DFT-PBEsol run on Cr8Rh in I4/mmm, neutral Cr vacancy (14-fold site), 27-atom cell, Rh-rich finished: defect formation enthalpy ΔHf = 2.63 eV
PET-OMAD-S (machine-learned potential) run on BiScZr2 in Cmcm (remark: without LO-TO splitting) finished: maximum zone-center phonon frequency (no LO-TO splitting) = 196 cm^-1
DFT-r2SCAN run on LuO2Rb in P63/mmc finished: atomic volume = 16.2 Å^3/atom; vs experiment: LuO2Rb (R-3m): volume 15.98 Å³/atom (diffraction)
rVV10 run on Se3Sn2 in P-3m1 finished: E_form = -0.37 eV/atom